{"formula": "VW4Ge3Si7", "sg": "Cm", "xc": "PBEsol", "remark": "doubtful: the average over energy may be far from the value at the Fermi level itself, and can even change the other way", "D(E) averaged from about 0.4 eV below to about 0.4 eV above E_F [states/eV per atom]": 0.246}
{"formula": "wurtzite InAs(11-20) slab", "case": "thickness t = 12.9 Å", "xc": "PBEsol", "mean NN distance [angstrom]": 2.617, "film thickness (nucleus to nucleus) [angstrom]": 11.22, "shortest interatomic distance [angstrom]": 2.594}
{"formula": "Cu3AgI4", "sg": "P-43m", "xc": "MACE-MPA-0 (machine-learned potential)", "V/N [A^3/atom]": 30.1}
{"formula": "TiMoN", "sg": "I41md", "xc": "PBEsol", "ΔE_f [eV/atom]": -0.96}
{"formula": "GeSi8C3", "sg": "Cm", "case": "neutral missing C atom (site 2 of 3), 36 atoms per supercell, pure elements as reference", "xc": "PBE", "formation energy [eV]": 0.95}
{"formula": "TaSiC2", "sg": "R3m", "xc": "MACE-MPA-0 (machine-learned potential)", "lowest zone-center optical phonon frequency (negative if imaginary) [cm-1]": 131.9}
{"formula": "PbSnS2(010) slab", "sg": "Amm2", "case": "thickness t = 6.2 Å", "xc": "r2SCAN", "ionization potential (IP) [eV]": 4.91}
{"formula": "Li4ClF3", "sg": "Pm-3m", "xc": "r2SCAN+D3(BJ)-ATM", "V/N [A^3/atom]": 10.4}
{"formula": "PbSnSTe(11-20) slab", "sg": "R3m", "case": "thickness t = 8.8 Å", "xc": "r2SCAN", "ionization potential (IP) [eV]": 4.73}
{"formula": "ordered Si0.5Ge0.25Sn0.25(11-20) slab", "sg": "R3m", "case": "H-capped slab of thickness 4.1 Å", "xc": "PBE+D3(BJ)", "electron affinity (EA) [eV]": 2.92}
{"formula": "Ag6SbAsO8", "sg": "P23", "xc": "PBEsol+D3(BJ)", "remark": "doubtful: it includes the strain energy of another functional's geometry", "ΔE_f [eV/atom]": -0.49}
{"formula": "KLiNb2O6", "sg": "R3", "xc": "r2SCAN", "computed energy band gap [eV]": 3.15}
{"formula": "MnAu4(110) slab", "sg": "I4/m", "case": "thickness t = 9.1 Å", "xc": "PBEsol", "net spin moment [μB/atom]": 0.87}
{"formula": "AlSb", "xc": "PBE", "cell parameter a [angstrom]": 6.222, "crystallographic density D_x [g/cm³]": 4.102, "mean NN distance [angstrom]": 2.694, "mean nearest-neighbour (NN) distance of aluminum for a coordination number of 4 [angstrom]": 2.694, "lab value": "a = 6.136 Å (sphalerite, 298 K), density 4.26 g/cm³ (300 K)"}
{"formula": "B1 ZrC", "case": "Bi on the Zr site, substituted fraction x = 1/16", "xc": "PBEsol", "D(E) averaged from about 0.4 eV below to about 0.4 eV above E_F [states/eV per atom]": 0.242}
{"formula": "In4AlGaAs6", "sg": "C222", "xc": "PBE", "E_mix (ref. In2GaAs3 and In2AlAs3, both I-4m2) [meV atom⁻¹]": 0.935}
{"formula": "ScGe2SbTe5", "sg": "P3m1", "xc": "rev-vdW-DF2", "computed max. energy gap near E_F [eV]": 0.414, "computed gap between the highest occupied and lowest unoccupied levels [eV]": 0.414}
{"formula": "zincblende InN(110) slab", "case": "thickness t = 10.6 Å", "xc": "LDA", "remark": "doubtful: it includes the strain energy of another functional's geometry", "surface energy [J m-2]": 1.61}
{"formula": "KInTe2", "sg": "I4/mcm", "xc": "r2SCAN", "V/N [A^3/atom]": 35.2, "lab value": "volume 33.53 Å³/atom (diffraction)"}
{"formula": "PdNiSi2", "sg": "Pmn21", "case": "(100) surface, 6.8 Å film", "xc": "PBEsol", "electron work function [eV]": 4.73}
{"formula": "MgZnO2", "sg": "R3m", "xc": "PBEsol", "isotropic shear modulus μ (Hill approximation) [GPa]": 42.42, "Hill-averaged Young's modulus [GPa]": 114.9, "elastic modulus C11 [GPa]": 212.1, "elastic modulus C12 [GPa]": 103.2, "elastic modulus C13 [GPa]": 82.50, "elastic modulus C33 [GPa]": 220.7}
{"formula": "Co3PdSi4", "sg": "R3", "xc": "PBE", "V/N [A^3/atom]": 11.7}
{"formula": "Li2CuO2", "sg": "Immm", "xc": "WC", "remark": "doubtful", "maximum local spin moment [μ_B]": 0.000, "lab value": "ordered moment 0.963 μB (orthorhombic Immm, single crystal, for Cu, 2 K, single-crystal neutron diffraction)"}
{"formula": "MoSe2", "case": "nanosheet", "xc": "PBE0@PBE", "computed energy band gap [eV]": 2.60}